{"formula": "ullmannite-type PdSbS", "sg": "P213", "case": "(001) surface, 9.4 Å film", "xc": "PET-OMAD-S (machine-learned potential)", "surface energy γ [J/m²]": 0.53}
{"formula": "NaHS", "sg": "P2_1/m", "case": "neutral missing H atom (VH), 36-site supercell, all Δμ = 0 relative to the elemental phases", "xc": "r2SCAN", "defect formation energy [eV]": 1.52}
{"formula": "Ta3NbN4O4", "sg": "Cm", "case": "substitutional C on the N site (CN) (next to 1 Nb and 1 Ta), 8.33% C-doped", "xc": "r2SCAN", "calculated largest E_g near the Fermi energy [eV]": 1.177, "calculated E_gap (HOMO-LUMO) [eV]": 0.673}
{"formula": "(11-20) rhombohedral Sb surface", "case": "film thickness 10.9 Å", "xc": "PBE", "surface energy γ [J/m²]": 0.37}
{"formula": "(001) rocksalt HfN surface", "case": "film thickness 13.6 Å", "xc": "revPBE", "remark": "doubtful: it includes the strain energy of another functional's geometry", "surface energy γ [J/m²]": 1.37}
{"formula": "Pt4TeS3Se4", "sg": "P3", "case": "neutral missing Se atom (VSe) (site 1 of 2), cell size N_atoms = 36", "xc": "rev-vdW-DF2", "calculated E_gap (HOMO-LUMO) [eV]": 0.027}
{"formula": "(0001) SiSn surface", "sg": "P-6m2", "case": "21.1 Å film with H-terminated surfaces", "xc": "RPBE", "electron affinity χ [eV]": 3.94}
{"formula": "Ba3Pb7Ge2", "sg": "C2/m", "xc": "PET-OMAD-S (machine-learned potential)", "remark": "doubtful: the cell and its end members may not have kept one structure", "mixing energy relative to BaPb3 and BaGe3 in the R-3m structure [meV atom⁻¹]": 30.73}
{"formula": "Si5C3", "case": "sheet", "xc": "r2SCAN", "electron affinity χ [eV]": 3.30}
{"formula": "YGe3", "sg": "C2/c", "case": "substitutional Zr on the Y site (ZrY), on 1 of 8 sublattice sites", "xc": "PBEsol", "substitutional energy [eV]": 0.27}
{"formula": "RbKTiCl6", "sg": "F-43m", "xc": "LDA", "volume [Å³ per atom]": 24.0}
{"formula": "CdCl2-type NiCl2", "sg": "R-3m", "case": "sheet, 3 layers", "xc": "PBE+D3(BJ)", "electron affinity χ [eV]": 5.46}
{"formula": "(001) NbPS surface", "sg": "Immm", "case": "film thickness 17.9 Å", "xc": "r²SCAN+rVV10", "remark": "doubtful: it includes the strain energy of another functional's geometry", "surface energy γ [J/m²]": 1.56}
{"formula": "Al3GaSb3Bi", "sg": "Pmm2", "case": "neutral antisite Sb on the Ga sublattice (SbGa), cell size N_atoms = 32", "xc": "PBEsol", "total spin magnetic moment of the cell [μB]": 0.000, "maximum site-projected spin moment [μB]": 0.000}
{"formula": "(11-20) Ge3Si surface", "sg": "P3m1", "case": "7.9 Å film with H-terminated surfaces", "xc": "PW91", "electron affinity χ [eV]": 3.33}
{"formula": "Mo2SSe3", "sg": "P3m1", "case": "neutral missing Mo atom (VMo) (next to 6 Se), 24-site supercell, all Δμ = 0 relative to the elemental phases", "xc": "LDA", "remark": "doubtful: it includes the strain energy of another functional's geometry", "defect formation energy [eV]": 5.15}
{"formula": "Zr3Si2GeN8", "sg": "C2", "xc": "PBEsol", "remark": "doubtful", "hole effective mass (harmonic mean over directions) [mₑ]": 1.529}
{"formula": "α-SnSe", "sg": "Pnma", "case": "sheet, 2 layers", "xc": "HSE06", "calculated direct gap E_g,dir [eV]": 1.427, "lab value": "bulk SnSe (orthorhombic layered Pmcn, Pnma): smallest direct gap = 1.05 eV (300 K, polarised white-light reflection/transmission)"}
{"formula": "(11-20) SnGeSTe surface", "sg": "R3m", "case": "film thickness 6.2 Å", "xc": "PBEsol", "calculated direct gap E_g,dir [eV]": 0.482}
{"formula": "SeS", "sg": "P4/mmm", "case": "(001) surface, 13.7 Å film", "xc": "vdW-DF2", "electronic DOS in a window of about ±0.2 eV centered on the Fermi energy [states/eV per atom]": 0.421}
{"formula": "(100) SrZrO3 surface", "sg": "Pnma", "case": "film thickness 11.6 Å", "xc": "PW91", "calculated energy gap [eV]": 3.58}
{"formula": "Hf5CN4", "sg": "R-3m", "case": "neutral B interstitial, 30-atom cell", "xc": "LDA", "electronic DOS in a window of about ±0.4 eV centered on the Fermi energy [states/eV per atom]": 0.245}
{"formula": "CdAg", "sg": "P-6m2", "case": "(11-20) surface, 6.0 Å film", "xc": "PBEsol", "remark": "doubtful", "electronic DOS in a window of about ±0.2 eV centered on the Fermi energy [states/eV per atom]": 0.319}
{"formula": "CoPd", "sg": "R-3m", "xc": "PBE", "electronic DOS in a window of about ±0.2 eV centered on the Fermi energy [states/eV per atom]": 1.049, "avg. Fermi velocity v_F [10⁵ m/s]": 3.708, "spin polarization near E_F [%]": -73.33, "maximum site-projected spin moment [μB]": 1.897, "lab value": "CoPd (alloy, Fm-3m): ordered moment = 2 μB (for Co, neutron diffuse scattering)"}
{"formula": "SnSi2", "sg": "Cm", "xc": "PBE+D3(BJ)", "calculated energy gap [eV]": 0.24}
{"formula": "TiTaSi2", "sg": "P-6m2", "case": "substitutional Al on the Si site (AlSi), on 1 of 18 sublattice sites", "xc": "PBEsol", "substitutional energy [eV]": 0.42}
{"formula": "Pt5S2Se8", "sg": "P-3m1", "case": "neutral Pt interstitial, 45-atom cell, from the pure elements", "xc": "optB88-vdW", "remark": "doubtful: it includes the strain energy of another functional's geometry", "defect formation energy [eV]": 2.63}
{"formula": "Ca6PBiCl6", "sg": "P4/mmm", "case": "neutral antisite P on the Cl sublattice (PCl) (site 3 of 3), 28-site supercell, all Δμ = 0 relative to the elemental phases", "xc": "PBE+D3(BJ)", "remark": "doubtful: it includes the strain energy of another functional's geometry", "defect formation energy [eV]": 4.76}
{"formula": "Ag2Al3", "case": "(001) film, around 10 Å in thickness, indices relative to the ordered structure's axes, outermost Al exchanged for Ga", "xc": "PBE", "vacuum work function [eV]": 4.17}
{"formula": "RbKAg8Te3Se3", "sg": "Pmm2", "xc": "r2SCAN", "remark": "doubtful: it includes the strain energy of another functional's geometry", "formation energy per atom [eV/atom]": -0.36}
{"formula": "ZnAlInSe4", "sg": "I-4", "case": "substitutional N on the Se site (NSe), on 1 of 20 sublattice sites", "xc": "r2SCAN", "total spin magnetic moment of the cell [μB]": 1, "maximum site-projected spin moment [μB]": 0.590}
{"formula": "Ge4Se3S", "sg": "Pm", "xc": "rev-vdW-DF2", "mean nearest-neighbour (NN) distance of selenium for a coordination number of 3 [angstrom]": 2.598, "mean nearest-neighbour (NN) distance of sulfur for a coordination number of 3 [angstrom]": 2.483}